Simulation summary

crystal & space group & system & method & result & measured \\
\hline
rhombohedral Mg$_{13}$Se$_{7}$S$_{6}$ & R$\bar{3}$ & temperature: 300 & HSE06 & lattice thermal conductivity along c at 300 K by the Boltzmann equation in HSE06 2.90 W/(m K) & - \\
rhombohedral K$_{2}$InHf$_{2}$O$_{2}$N$_{3}$ & R$\bar{3}$m & temperature: 300 & HSE06 & lattice thermal conductivity along c at 300 K by the Boltzmann equation in HSE06 2.65 W/(m K) & - \\
orthorhombic Lu$_{2}$IBr$_{5}$ & Fdd2 & temperature: 300 & HSE06 & lattice thermal conductivity along c at 300 K by the Boltzmann equation in HSE06 0.32 W/(m K) & - \\
monoclinic La$_{2}$LuV$_{3}$O$_{12}$ & C2/c & temperature: 300 & HSE06 & lattice thermal conductivity along c at 300 K by the Boltzmann equation in HSE06 2.36 W/(m K) & - \\
SnF4 & I4/mmm & temperature: 300 & HSE06+D3 & lattice thermal conductivity along c at 300 K by the Boltzmann equation in HSE06 1.75 W/(m K) & - \\
tetragonal ZnIn$_{2}$SnP$_{4}$ & P$\bar{4}$2m & temperature: 300 & HSE06 & lattice thermal conductivity along c at 300 K by the Boltzmann equation in HSE06 44.55 W/(m K) & - \\
CdAu2SnS4 & P-1 & temperature: 300 & HSE06 & lattice thermal conductivity along c at 300 K by the Boltzmann equation in HSE06 2.59 W/(m K) & - \\
Nd2PdPtO5 & Pm & temperature: 300 & HSE06 & lattice thermal conductivity along c at 300 K by the Boltzmann equation in HSE06 6.33 W/(m K) & - \\
zinc-blende AlN & - & temperature: 300 & HSE06 & lattice thermal conductivity along c at 300 K by the Boltzmann equation in HSE06 313.65 W/(m K) & AlN (P63mc): thermal conductivity = 170 W/(m K) (packaging material) \\
cubic Be$_{4}$WO$_{7}$ & F$\bar{4}$3m & temperature: 300 & HSE06 & lattice thermal conductivity along c at 300 K by the Boltzmann equation in HSE06 40.30 W/(m K) & - \\
trigonal SrAlGeO$_{3}$(BO$_{3}$) & P$\bar{3}$ & temperature: 300 & HSE06 & lattice thermal conductivity along c at 300 K by the Boltzmann equation in HSE06 3.09 W/(m K) & - \\
monoclinic Cu$_{2}$Be$_{13}$Te$_{14}$ & Pm & temperature: 300 & HSE06 & lattice thermal conductivity along c at 300 K by the Boltzmann equation in HSE06 2.06 W/(m K) & - \\
triclinic CuNb$_{3}$O$_{8}$ & P$\bar{1}$ & temperature: 300 & HSE06 & lattice thermal conductivity along c at 300 K by the Boltzmann equation in HSE06 3.18 W/(m K) & - \\
monoclinic ScAl$_{3}$O$_{6}$ & Cm & temperature: 300, grain: 20 & HSE06 & lattice thermal conductivity along c at 300 K by the Boltzmann equation in HSE06 16.12 W/(m K) & - \\
tetragonal CdIn$_{2}$SnP$_{4}$ & I$\bar{4}$2m & temperature: 300 & HSE06 & lattice thermal conductivity along c at 300 K by the Boltzmann equation in HSE06 31.46 W/(m K) & - \\
cubic Os$_{2}$TaAl & Fm$\bar{3}$m & temperature: 300 & HSE06 & lattice thermal conductivity along c at 300 K by the Boltzmann equation in HSE06 48.36 W/(m K) & - \\
tetragonal LiCu$_{2}$TaS$_{4}$ & P$\bar{4}$2m & temperature: 300 & HSE06 & lattice thermal conductivity along c at 300 K by the Boltzmann equation in HSE06 1.92 W/(m K) & - \\
MgZnAl4S8 & F-43m & temperature: 300 & HSE06 & lattice thermal conductivity along c at 300 K by the Boltzmann equation in HSE06 10.07 W/(m K) & - \\
wurtzite BeTe & - & temperature: 300 & HSE06 & lattice thermal conductivity along c at 300 K by the Boltzmann equation in HSE06 65.28 W/(m K) & - \\
2H-CuScO2 & P63/mmc & temperature: 300 & HSE06 & lattice thermal conductivity along c at 300 K by the Boltzmann equation in HSE06 49.39 W/(m K) & - \\
tetragonal HgCdTe$_{2}$ & I$\bar{4}$2d & temperature: 300 & HSE06 & lattice thermal conductivity along c at 300 K by the Boltzmann equation in HSE06 1.36 W/(m K) & - \\
tetragonal Mg$_{3}$BeS$_{4}$ & I$\bar{4}$2m & temperature: 300 & HSE06 & lattice thermal conductivity along c at 300 K by the Boltzmann equation in HSE06 21.88 W/(m K) & - \\
orthorhombic Be$_{5}$Si$_{2}$N$_{6}$ & Pmm2 & temperature: 300 & HSE06 & lattice thermal conductivity along c at 300 K by the Boltzmann equation in HSE06 68.79 W/(m K) & - \\
hexagonal Hf$_{2}$ZrO$_{3}$ & P$\bar{6}$2m & temperature: 300 & HSE06 & lattice thermal conductivity along c at 300 K by the Boltzmann equation in HSE06 30.84 W/(m K) & - \\
calcite-type GaBO$_{3}$ & - & temperature: 300 & HSE06 & lattice thermal conductivity along c at 300 K by the Boltzmann equation in HSE06 15.85 W/(m K) & - \\
rhombohedral YSi$_{8}$O & R$\bar{3}$m & temperature: 300 & HSE06 & lattice thermal conductivity along c at 300 K by the Boltzmann equation in HSE06 13.48 W/(m K) & - \\
delafossite CuRhO$_{2}$ & - & temperature: 300 & HSE06 & lattice thermal conductivity along c at 300 K by the Boltzmann equation in HSE06 101.16 W/(m K) & - \\
rhombohedral CaMg$_{3}$Ti$_{4}$O$_{12}$ & R3 & temperature: 300 & HSE06 & lattice thermal conductivity along c at 300 K by the Boltzmann equation in HSE06 5.85 W/(m K) & - \\
LiCaN & Pna21 & temperature: 300 & HSE06 & lattice thermal conductivity along c at 300 K by the Boltzmann equation in HSE06 2.47 W/(m K) & - \\
cubic CdIr$_{2}$Se$_{4}$ & Fd$\bar{3}$m & temperature: 300, grain: 50 & HSE06 & lattice thermal conductivity along c at 300 K by the Boltzmann equation in HSE06 18.78 W/(m K); share of the lattice thermal conductivity in HSE06 at 300 K that is left in grains of 50 nm 25 % & - \\
rhombohedral Sc$_{2}$O$_{3}$ & R$\bar{3}$c & temperature: 300 & HSE06 & lattice thermal conductivity along c at 300 K by the Boltzmann equation in HSE06 15.85 W/(m K) & Sc2O3 (Ia-3): thermal conductivity = 18 W/(m K) (295 K) \\
CsGaSnTe4 & P4/n & temperature: 300 & HSE06 & lattice thermal conductivity along c at 300 K by the Boltzmann equation in HSE06 1.57 W/(m K) & - \\